Simulation summary

As measured, TiCr2 (Fd-3m) has a = 6.965 Å.
Task: estimate the DFT-PBEsol result for α-TiCr2.
Answer: unit-cell parameter a 6.7785 Å

Q: What does DFT-PBEsol give for the Ruddlesden-Popper phase Ba3Ti2O7 (stress-free, space group Fmm2, the ideal Ruddlesden-Popper cell's axes a ≤ b)?
A: The unit cell parameter a is 3.995 Å, the lattice parameter b is 3.995 Å, the c lattice parameter is 21.102 Å and the cell volume per formula unit is 168.36 Å3.

In experiments on Rh2Si (Pnma), a = 5.41, b = 3.93, c = 7.38 Å (X-ray diffraction, on the paper's own axes).
Q: What does DFT (r2SCAN) give for orthorhombic Rh2Si [No. 62]?
A: The unit-cell parameter a is 5.4601 Å, the lattice parameter b is 3.9227 Å and the c lattice constant is 7.3621 Å.

Task: estimate the DFT (LDA) result for zinc blende GaN with Nd on 16.7% of the cation sites (stress-free, one quasi-random Ga40Nd8N48 cell) (remark: not checked against measurements).
Answer: a lattice parameter 4.604 Å

Q: What does r2SCAN+rVV10 give for Ge-substituted Pca2₁ Hf0.5Zr0.5O2, 18.8% of cation sites (cell and ions relaxed to zero stress, single Hf13Zr13Ge6O64 SQS cell) (remark: not checked against measurements; the polar phase is strongly distorted)?
A: The a lattice parameter is 5.319 Å, the lattice constant b is 4.966 Å and the c-axis lattice constant is 5.031 Å.

Task: estimate the DFT (LDA) result for layered hexagonal (held flat) AlN with Mg on 25% of the cation sites and Ti on 25% of the cation sites (stress-free, one quasi-random Al24Mg12Ti12N48 cell) (remark: not checked against measurements).
Answer: a lattice parameter 3.386 Å and c-axis lattice constant 4.159 Å

Task: estimate the hybrid DFT (HSE06) result for ZrO2:Ce in the polar orthorhombic phase at 12.5% cation substitution, the dopants filling adjacent (010) cation planes in turn (fully relaxed Zr28Ce4O64 supercell) (remark: not checked against measurements).
Answer: a lattice parameter 5.301 Å, lattice constant b 5.108 Å and c-axis lattice constant 5.138 Å

Q: What does DFT (r2SCAN) give for (Mg, Ti)-codoped AlN in the rocksalt structure (16.7% and 16.7% of cation sites, respectively) (cell and ions relaxed to zero stress, single Al32Mg8Ti8N48 SQS cell) (remark: not checked against measurements)?
A: The a lattice parameter is 4.122 Å.